MnCo3Se4 (space group #215); HSE06; largest single-site spin moment (m_max) 4.456 μB
Ca2VO3 (space group #12); TASK; largest single-site spin moment (m_max) 2.625 μB
ErGeS (space group #129); HSEsol; largest single-site spin moment (m_max) 2.950 μB
MgVO3 (space group #63), -1% uniaxial strain along [001]; r²SCAN+SOC; largest single-site spin moment (m_max) 1.018 μB; maximum magnitude of the site-projected orbital moment 0.010 μB
K2MnCl5Br (space group #107); optB88-vdW+U+SOC; largest single-site spin moment (m_max) 3.497 μB; maximum magnitude of the site-projected orbital moment 0.003 μB
VPt (space group Pm-3m), on the lattice of VRu; WC; largest single-site spin moment (m_max) 1.123 μB
HfVTi2S8 (space group #156); rVV10; largest single-site spin moment (m_max) 1.084 μB
VGaF6 (space group #148), +0.75% biaxial strain in the (0001) plane; PBEsol; largest single-site spin moment (m_max) 1.613 μB; ΔE vs. the undeformed cell 0.169 meV/atom; average of the two in-plane principal stresses (tension taken as positive) 0.283 GPa
LiFeF4 (space group #65); PBE0 (remark: doubtful: the result may have an error that comes from the set-up or the analysis); largest single-site spin moment (m_max) 4.224 μB
CoP2O6 (cobalt(II) metaphosphate) (space group #162), on the lattice of CoAs2O6; EV93; largest single-site spin moment (m_max) 2.704 μB
BeHgMnTe3 (space group #44); LDA (remark: not the ground state); largest single-site spin moment (m_max) 4.102 μB
CdMn2TiO6 (space group R3); LAK; largest single-site spin moment (m_max) 4.434 μB
MoTeS4 (space group #10), +2% biaxial strain in the (100) plane; HSE06; largest single-site spin moment (m_max) 1.901 μB
Rb2MnI4 (space group #139); r2SCAN; largest single-site spin moment (m_max) 4.577 μB
Ba2OsBiO6 (space group #148), -1.5% uniaxial strain along [1-100]; r²SCAN+D3(BJ) (remark: not the ground state); largest single-site spin moment (m_max) 1.622 μB
Mn2RuC6As6 (space group #162); PBEsol+SOC; largest single-site spin moment (m_max) 4.052 μB; maximum magnitude of the site-projected orbital moment 0.010 μB
ordered MgVI1.5Br2.5 (space group #8); HLE17 (remark: not the ground state); largest single-site spin moment (m_max) 2.832 μB
TaFe2Al (space group #225), on the lattice of VFe2Al; PBEsol; largest single-site spin moment (m_max) 0.000 μB
Ba2CrSbO6 (space group #225), +1.5% biaxial strain in the (111) plane; TASK; largest single-site spin moment (m_max) 2.868 μB
Ti2CuIn (space group P4/mmm), on the lattice of Ti2PdIn; r2SCAN (remark: doubtful); largest single-site spin moment (m_max) 0.866 μB
VOCl (vanadium(III) oxide chloride) (space group #59); MS1; largest single-site spin moment (m_max) 1.875 μB; vs observed: ordered moment = 1.3 μB (for V, roughly, at 2 K, by neutron diffraction, on a powder)
CeOBr (space group #129); PBEsol+SOC; largest single-site spin moment (m_max) 0.887 μB; maximum magnitude of the site-projected orbital moment 1.134 μB
RbIrF6 (rubidium hexafluoroiridate(V)) (space group #166); SCAN+rVV10; largest single-site spin moment (m_max) 0.061 μB
BaIrPdO6 (space group #149), -2.4% biaxial strain in the (0001) plane; r2SCAN; largest single-site spin moment (m_max) 1.221 μB; ΔE vs. the undeformed cell 11.01 meV/atom; average of the two in-plane principal stresses (tension taken as positive) -4.880 GPa
CdI2-type VI2 (space group P-3m1), +1.5% uniaxial strain along [1-100]; GAM; largest single-site spin moment (m_max) 2.806 μB
Cu2CoCrO4 (space group #12), -1.2% biaxial strain in the (001) plane; HSE06; largest single-site spin moment (m_max) 2.812 μB
NaDyS2 (space group #166), -1% biaxial strain in the (11-20) plane; r²SCAN+SOC; largest single-site spin moment (m_max) 4.747 μB; maximum magnitude of the site-projected orbital moment 0.709 μB
NiZrO3 (space group #148), +1% biaxial strain in the (10-10) plane; r²SCAN+rVV10; largest single-site spin moment (m_max) 1.687 μB; ΔE vs. the undeformed cell 1.669 meV/atom; average of the two in-plane principal stresses (tension taken as positive) 2.376 GPa
Mn2RuC6P6 (space group #162); r2SCAN (remark: not the ground state); largest single-site spin moment (m_max) 4.278 μB
NiO (space group R-3m), -1% uniaxial strain along [1-100]; PBEsol+SOC; largest single-site spin moment (m_max) 1.257 μB; maximum magnitude of the site-projected orbital moment 0.120 μB; vs observed: unstrained NiO (NaCl type, rhombohedrally distorted, R-3m): ordered moment = 1.8 μB (for Ni)
ErWO4 (space group #65); PBEsol; largest single-site spin moment (m_max) 2.651 μB
MnTe (manganese(II) telluride) (space group #36), +1.2% biaxial strain in the (100) plane; AM05+U; largest single-site spin moment (m_max) 4.460 μB; vs observed: unstrained MnTe (NiAs type, P63/mmc): ordered moment = 5 μB (for Mn)